Computed values

Within DFT-PBEsol, K2SnH6 (space group Fm-3m) is found to have a volume of 14.7 Å³/atom.
Mn₆SSe₂Te₃ (space group No. 6) (lattice parameters set to Mg₆SSe₂Te₃ values) was studied in DFT-PBEsol (remark: without LO-TO splitting), where its highest zone-center phonon frequency equals 248 cm-1.
SrInSn (space group P63mc) (on the lattice of SrHgSn) was studied in DFT (r2SCAN), where its lowest optical phonon at the zone centre (negative if imaginary) equals 38.83 cm⁻¹.
Ta₆BSi₂ (space group No. 189) was studied in OFR2, where its calculated band gap equals 0.00 eV.
Within optB86b-vdW, La4Ni4As2SbP (space group Imm2) (remark: doubtful: it includes the strain energy of another functional's geometry) is found to have a formation energy of -1.07 eV/atom.
Within PET-OMAD-S (machine-learned potential), zinc-blende GaSb (space group F-43m) (+3.6% shear strain between [001] and [110]) is found to have a mean lattice thermal conductivity at 300 K of 26.03 W/(m K) and a mean lattice thermal conductivity at 300 K with a single isotope of each element of 26.62 W/(m K). In the lab, unstrained GaSb (zincblende, F-43m) shows a thermal conductivity of 0.35 W/(cm K) (300 K).
Ag₄Li₂InGa (space group No. 123) was studied in hybrid DFT (HSE06), where its calculated band gap equals 0.00 eV.
Al₂Se₂Te (space group No. 109) (uniaxial [100] strain of -4.5%) was studied in DFT (r2SCAN), where its volume equals 28.1 Å³/atom.
TiGaSi (space group Cmcm) (+0.8% uniaxial strain along [010]) was studied in hybrid DFT (HSE06) (remark: without LO-TO splitting), where its highest zone-center phonon frequency equals 401 cm-1.
Within PBEsol+DMFT, Mg₂RhAl₃ (space group No. 166) is found to have a largest lasting moment of a d shell in the paramagnet of 0.034 μB, a largest instantaneous moment of a d shell of 1.049 μB and a mass enhancement of the quasiparticles of 1.021.
CaZrP2O8 (space group P-3m1) was studied in SevenNet-0 (machine-learned potential), where its volume equals 13.8 Å³/atom.
Zn3InO4 (space group I-42m) was studied in hybrid DFT (HSE06) (remark: doubtful: it includes the strain energy of another functional's geometry), where its formation energy equals -1.35 eV/atom.
Within DD-RSH-CAM, Ca₂AsN₃ (space group No. 36) is found to have a calculated band gap of 4.65 eV.
Within hybrid DFT (HSE06), PtZnSi4N4 (space group P42/mcm) (remark: without LO-TO splitting) is found to have a highest zone-center phonon frequency of 1374 cm-1.
Within optB88-vdW, La₂Rh (space group No. 166) (remark: without LO-TO splitting) is found to have a highest zone-center phonon frequency of 130 cm-1.
Within r2SCAN+D3(BJ), 2H-TaS2 (space group P63/mmc) (+3% biaxial strain in the (0001) plane, other dimensions held) (remark: without LO-TO splitting) is found to have a highest zone-center phonon frequency of 398 cm-1. As measured, unstrained TaS2 (2H, P63/mmc) has a highest zone-centre phonon of 400 cm⁻¹ (Raman spectroscopy).
tetragonal SrCuO₂ was studied in DFT-PBEsol, where its resistivity times mean free path, ρλ (in the basal plane) equals 13.46 10⁻¹⁶ Ω m² and its resistivity times mean free path, ρλ (along c) equals 2000 10⁻¹⁶ Ω m².
W₃NbMo₂Ru₃Ni₃ (space group No. 2) was studied in DFT-PBEsol, where its transverse speed of sound in a polycrystal equals 3.071 km/s and its elastic Debye temperature equals 426.4 K.
Mg3TiIr4 (space group P4/mmm) was studied in RPA@r2SCAN, where its formation energy equals -0.55 eV/atom.
Cs₄Na₂AsP (space group No. 187) was studied in DFT-PBEsol, where its bulk modulus equals 11 GPa.
Mn5Pt (space group Cmmm) was studied in PET-OMat-S (machine-learned potential), where its shear modulus (Hill average) equals 77.28 GPa, its Young's modulus (Hill average) equals 180.7 GPa, its Poisson's ratio (Hill average) equals 0.169, its longitudinal speed of sound in a polycrystal equals 4.379 km/s, its transverse speed of sound in a polycrystal equals 2.764 km/s and its elastic Debye temperature equals 386.6 K.
Within DFT (r2SCAN), BaMgAgGe₂ (space group No. 119) is found to have a density of states within about 0.2 eV of the Fermi level of 0.256 states/eV per atom, a Drude plasma energy (mean over directions) of 4.003 eV, a Drude plasma energy (in the basal plane) of 4.147 eV, a Drude plasma energy (along c) of 3.697 eV, a resistivity times mean free path, ρλ (mean over directions) of 23.08 10⁻¹⁶ Ω m² and a resistivity times mean free path, ρλ (in the basal plane) of 22.32 10⁻¹⁶ Ω m².
SrAgO₂ (space group No. 12) (under uniaxial strain of +2.4% in the [001] direction, other dimensions fixed) was studied in SOGGA11-X, where its calculated smallest direct gap equals 3.427 eV.
Within RPA@PBEsol, VPt₂Al (space group No. 225) (remark: doubtful: it includes the strain energy of another functional's geometry) is found to have a formation energy of -0.66 eV/atom.